DFT results

Task: estimate the optB88-vdW result for lithium arsenide (Li3As) (Fm-3m).
Answer: lowest zone-center optical phonon frequency (negative if imaginary) 176.6 cm^-1

Q: What does SevenNet-0 (machine-learned potential) give for C6Si5Zr (P3m1)?
A: The volume per atom is 11.4 Å^3/atom.

Task: estimate the DFT-r2SCAN result for Si4TiVZr2 (Pmm2) (at a pressure of 12 GPa).
Answer: a-axis lattice constant 3.568 angstrom, cell length b 7.221 angstrom, length of lattice vector c 4.666 angstrom, D_calc 5.437 g/cm3, average nearest-neighbour interatomic distance 2.522 angstrom and minimum distance from V to its nearest neighbors 2.455 angstrom

Q: What does DFT-r2SCAN give for CsF6NiV (Imma)?
A: The maximum local spin moment is 1.840 μB.

Q: What does rev-vdW-DF2 give for 1T-PtSe2 (P-3m1) (on the lattice of PtS2)?
A: The C13 is 94.77 GPa, the C33 is 121.8 GPa, the C44 is 75.02 GPa and the VRH Poisson's ratio is 0.319.
In experiments on PtSe2 (layered, P-3m1), the C33 is 31.8 GPa (film, low-frequency Raman and coherent phonon spectroscopy).

Task: estimate the DFT-PBE result for V6AlAs (Pm-3).
Answer: a-axis lattice constant 4.781 angstrom, D_calc 6.194 g/cm3 and average nearest-neighbour interatomic distance 2.439 angstrom

Q: What does PET-OMat-S (machine-learned potential) give for AuCo4GaS8 (F-43m)?
A: The B0 is 108 GPa.

Task: estimate the DFT-PBEsol result for Li3CaMnN3 (R-3).
Answer: maximum local spin moment 1.513 μB

Task: estimate the RPBE result for MoFe3Ge4 (R3).
Answer: total magnetic moment per atom 0.59 μB per atom

Task: estimate the DFT (LDA) result for rock-salt tin selenide (Fm-3m) (remark: doubtful: it includes the strain energy of another functional's geometry).
Answer: ΔE (vs. Pnma phase) -9.06 meV/atom

Q: What does PET-OMAD-S (machine-learned potential) give for ordered InP0.4As0.6 (R3m) (biaxial ε∥ = +0.75%, (11-20) plane)?
A: The strain energy is 1.016 meV/atom and the ⟨σ∥⟩ (tension positive) is 0.806 GPa.

Task: estimate the DFT (LDA) result for ordered In0.4Ga0.4Al0.2N (R3m).
Answer: me* 0.26 m0

Q: What does DFT-PBEsol give for B2 TiZn?
A: The B0 is 127 GPa.

Task: estimate the DFT (LDA) result for In2N5Sc2Y (Imm2) (remark: doubtful).
Answer: hole eff. mass (directional harmonic avg.) 0.369 m0

Q: What does PW91 give for Mn6PtAl2 (P-62m) (remark: doubtful)?
A: The DOS near EF (about ±0.2 eV) is 1.162 states/eV per atom.

Q: What does SevenNet-l3i5 (machine-learned potential) give for Ba2O6SnZr (P4/mmm)?
A: The G_Hill is 89.26 GPa, the modulus of elasticity (Hill average) is 222.3 GPa, the C11 is 274.2 GPa, the C12 is 77.68 GPa, the C13 is 81.65 GPa and the C33 is 278.9 GPa.

Q: What does r²SCAN+SOC give for cubic potassium hexachlorotellurate (Fm-3m)?
A: The hole eff. mass (directional harmonic avg.) is 1.722 m0.

Q: What does DFT (LDA) give for Al2As2InSb (Imm2) (+1.6% uniaxial deformation along [010])?
A: The strain energy is 1.872 meV/atom and the stress along the uniaxial loading direction (positive for tension) is 1.431 GPa.

Q: What does MACE-MPA-0 (machine-learned potential) give for Al4Cu2NiPt (Pmmm) (remark: doubtful: it relaxed to a cell whose proportions differ from the given one's by over 8%)?
A: The lowest zone-center optical phonon frequency (negative if imaginary) is 81.59 cm^-1.

Q: What does PET-MAD-S 1.6 (machine-learned potential) give for Cu2ZnSnSe4 (I-42m) (+1% biaxial strain in the (100) plane)?
A: The strain energy is 0.927 meV/atom and the ⟨σ∥⟩ (tension positive) is 0.636 GPa.

Task: estimate the MACE-MPA-0 (machine-learned potential) result for AlAs2Ga2N2Sb (P3m1).
Answer: lowest zone-center optical phonon frequency (negative if imaginary) 30.98 cm^-1

Q: What does PBE+D3(BJ) give for WMo2VTe8 (Pm) (-1.2% biaxial strain in the (001) plane)?
A: The d_max from Te to its first coordination shell is 2.795 angstrom and the perpendicular strain ε⊥ along the (001) normal is 1.049 %.

Q: What does PBE+D3(BJ) give for AlGaIn4S3Se3 (Cm) (biaxial ε∥ = -2%, (001) plane)?
A: The d_max from Se to its first coordination shell is 2.701 angstrom and the perpendicular strain ε⊥ along the (001) normal is 4.516 %.

Q: What does DFT-PBE give for kappa-CoHf9Re4?
A: The maximum local spin moment is 0.000 μB.